formula  space group  system  theory  remark  result  measured
Zr₆NiTe₂  P-62m  -2.4% biaxial strain in the (10-10) plane  SevenNet-l3i5 (machine-learned potential)  -  atomic volume 21 A^3/atom  -
La2Sb  I4/mmm  +2% biaxial strain in the (001) plane  PET-OMat-S (machine-learned potential)  -  atomic volume 34 A^3/atom  unstrained La2Sb (I4/mmm): volume = 32.32 Å³/atom (diffraction)
In₃PBi₂  P3m1  -  GGA-PBEsol  -  atomic volume 33 A^3/atom  -
AgAu2Sn  F-43m  -  GGA-PBEsol  -  DOS near EF (about ±0.2 eV) 0.265 states/eV per atom; average Fermi velocity 9.357 10⁵ m/s  -
MoTiC₂  P-3m1  -  GGA-PBE  -  calculated energy gap 0.0 eV  -
vacancy-ordered double perovskite Cs₂TeI₆  -  -1% uniaxial strain along [111]  MACE-MPA-0+D3(BJ) (machine-learned potential)  -  atomic volume 45 A^3/atom  -
Al₅As₃Sb₂  Imm2  -  SevenNet-0 (machine-learned potential)  -  atomic volume 26 A^3/atom  -
Al₂AsSb  P3m1  -  PET-MAD-S 1.6 (machine-learned potential)  -  ΔEf -0.4 eV per atom  -
CaGaAlTe₄  I222  -  LDA  -  harmonic mean of the directional hole effective masses 0.249 m₀  -
LiZn₂InSe₄  I-42m  at 0.5 GPa  GGA-PBEsol  -  effective mass of electrons 0.14 m₀  -
Mg₂AlTaO₆  Fm-3m  -  GGA-PBE  doubtful  harmonic mean of the directional hole effective masses 1.410 m₀  -
SnPbGeSi₃N₈  Pm  -  HSE06@PBE  -  calculated energy gap 2.3 eV  -
SnSSe  P3m1  -  HSE  -  calculated Eg^dir 1.408 eV  -
CO₂  P4₂/mnm  -  GGA-PBEsol  -  lowest optical phonon frequency at Γ (imaginary shown as negative) -627.8 cm⁻¹  -
InGe₂SbS₅  -  atomically thin sheet, +1.2% biaxial strain in its plane  LDA  doubtful  electron affinity 5.1 eV  -
KLaC2O6  Cm  +1.5% biaxial strain in the (001) plane  HSE06@PBE  doubtful  calculated energy gap 7.7 eV  -
HoAuSn  F-43m  -  MACE-MPA-0 (machine-learned potential)  -  atomic volume 25 A^3/atom  volume = 24.22 Å³/atom (diffraction)
GaAlN₂  R3m  R3m order with 50% unlike pairs  PBE+D3(BJ)  doubtful: it includes the strain energy of another functional's geometry  energy difference ΔE with respect to the Pm ordered configuration 1.383 meV per atom  -
MnZrO₃  R-3  +1.6% uniaxial strain along [1-100]  GGA-PBE  -  net magnetization 0.0 Bohr magnetons per atom  -
CaAg  Cmcm  -  TPSS  doubtful: it includes the strain energy of another functional's geometry  ΔEf -0.3 eV per atom  formation enthalpy = -56 kJ/mol (by solution calorimetry)
GaAl₂N₃  P-3m1  +1.2% biaxial strain in the (0001) plane  GGA-PBE  -  energy difference ΔE with respect to the unstrained lattice 4.964 meV per atom; average of the two in-plane principal stresses (tension taken as positive) 7.527 GPa  -
LaAs₃O₉  C222₁  -  r²SCAN  -  harmonic mean of the directional hole effective masses 2.551 m₀  -
B₆P  R-3m  -  GGA-PBE  -  low-frequency dielectric constant 8  -
Na₄Ca₂CS₂  P4/mmm  -  PET-OMat-S (machine-learned potential)  -  ΔEf -0.3 eV per atom  -
hexagonal CrSi₂  -  +1.2% uniaxial strain along [0001]  rSCAN  -  effective mass of electrons 0.89 m₀  unstrained CrSi2 (C40, P6222): electron mass = 7 m_e (density-of-states, approximate)
hcp Cd  P63/mmc  at 1.5 GPa  LDA  -  DOS near EF (about ±0.2 eV) 0.221 states/eV per atom; average Fermi velocity 14.09 10⁵ m/s  -
In4Se3S  P3m1  +1.5% biaxial strain in the (0001) plane  PBE+D3(BJ)  -  out-of-plane strain ε⊥ for the (0001) orientation -1.033 %  -
ScY₂AlO₆  R3  -  r²SCAN  -  ΔEf -3.6 eV per atom  -
TiTaSi₄  F222  -2.4% uniaxial strain along [100]  GGA-PBE  -  unit-cell parameter a 4.702 Å; lattice constant b 8.359 Å; c-axis lattice parameter 8.668 Å; density 6.651 g cm⁻³; mean distance to the closest neighbouring atom 2.544 Å; shortest Ta–neighbor distance in the first coordination shell 2.593 Å  -
Lu₂RhCoC₂  Pmmm  -  GGA-PBEsol  -  unit-cell parameter a 3.554 Å; lattice constant b 3.772 Å; c-axis lattice parameter 6.435 Å; density 10.31 g cm⁻³; mean distance to the closest neighbouring atom 2.028 Å; shortest Lu–neighbor distance in the first coordination shell 2.420 Å  -
WMoAl10  P312  +1% biaxial strain in the (10-10) plane  EAM (force field)  -  energy difference ΔE with respect to the unstrained lattice 1.020 meV per atom; average of the two in-plane principal stresses (tension taken as positive) 0.953 GPa  -
HfZrN  Pm  +1.5% biaxial strain in the (001) plane  r²SCAN  -  longest Hf–X distance (X = first-shell neighbor) 2.263 Å; out-of-plane strain ε⊥ for the (001) orientation -2.767 %  -